Simulation summary

DFT (LDA) predicts that hexagonal Hf3NbC2N2 in P-6m2 has a V/N of 11.4 Å3/atom.

r2SCANh+SOC predicts that Hg2CdSeTe2 in Imm2 (at 3 GPa) has a V/N of 30.9 Å3/atom.

DFT (r2SCAN) predicts that orthorhombic La2Pd2O3N in Fmmm has a V/N of 14.3 Å3/atom.

SG4 gives B20 CoSi in P213 (uniaxially strained by +2.4% along [110]) a V/N of 10.7 Å3/atom.

DFT (r2SCAN) predicts that trigonal VReP2 in P-3m1 has a V/N of 13.5 Å3/atom.

DFT (r2SCAN) gives monoclinic PtAl in P2/m a V/N of 14.4 Å3/atom.

r2SCAN-L gives tetragonal BaCa2Ag in P4/mmm a V/N of 37.5 Å3/atom.

DFT (r2SCAN) predicts that VIrPb in F-43m has a V/N of 19.5 Å3/atom.

rVV10 gives monoclinic Te2AsPSe in C2/m a V/N of 26.8 Å3/atom.

DFT (PBEsol) gives CsRbSbF5 in Amm2 (+0.8% biaxial strain in the (100) plane) a V/N of 20.5 Å3/atom.

r2SCAN+rVV10+SOC gives rhombohedral Ag2BaGeCl6 in R3 a V/N of 26.9 Å3/atom.

PET-OMAD-S+D3(BJ) (machine-learned potential) gives monoclinic In5P4Sb in Cm (uniaxially strained by +1% along [100]) a V/N of 26.3 Å3/atom.

WC predicts that orthorhombic In2Al2P3As in Fmm2 has a V/N of 23.4 Å3/atom.

DFT (PBEsol) predicts that Cu2CdGeTe4 in I-42m (+1.6% uniaxial strain along [001]) has a V/N of 28.0 Å3/atom.

HSE06+D3(BJ) gives triclinic CF5NS2 in P-1 a V/N of 15.6 Å3/atom. In the lab, CF5NS2 (P-1) shows a volume of 15.72 Å³/atom (diffraction).

SevenNet-0 (machine-learned potential) predicts that orthorhombic RbO2Cl in Cmcm ((001) in-plane biaxial strain of +0.5%) (remark: doubtful: it relaxed to a cell whose proportions differ from the given one's by over 8%) has a V/N of 22.4 Å3/atom.